Compound & Symmetry & measured & Method & Volume [Å³ per atom] \\
\hline
AuI₂Cl & P2₁/m & - & r2SCAN+rVV10 & 32 \\
ZnRa₂P₂ & Ibam & - & r2SCAN+rVV10 & 30 \\
Lu₄Ba₃O₉ & R32 & Lu4Ba3O9 (R3): volume 16.24 Å³/atom (diffraction) & DFT-r2SCAN & 16 \\
Os₂NdP₂ & I4/mmm & - & DFT-r2SCAN & 17 \\
GdCoC4 & Cmmm & - & DFT-r2SCAN & 12 \\
Ti₂Ni₂Sr₄O₁₁ & I4/mmm & - & DFT-r2SCAN & 12 \\
ZnNiCa₂P₂ & P6̄m2 & - & DFT-PBE & 19 \\
Li2Ca2Mg15 & R-3m & - & DFT-r2SCAN & 25 \\
CsGeI₃ & R3m & volume 42.79 Å³/atom (293 K, diffraction) & r2SCAN+rVV10 & 42 \\
KMn2VS4 & P2 & - & r2SCAN+rVV10 & 26 \\
Cr₂SbAsO₆ & Pmc2₁ & - & DFT-r2SCAN & 11 \\
Ca5As3 & I4/mcm & - & DFT-PBE & 27 \\
Li2YSi2 & I4/mmm & - & DFT-PBE & 18 \\
Rh₃Fe₅O₁₂ & P1 & - & r2SCAN+U & 10 \\
L12 Cu3Au & Pm-3m & volume 13.08 Å³/atom (diffraction) & DFT-PBE & 14 \\
ArKTeF₇ & Cmcm & - & DFT-r2SCAN & 20 \\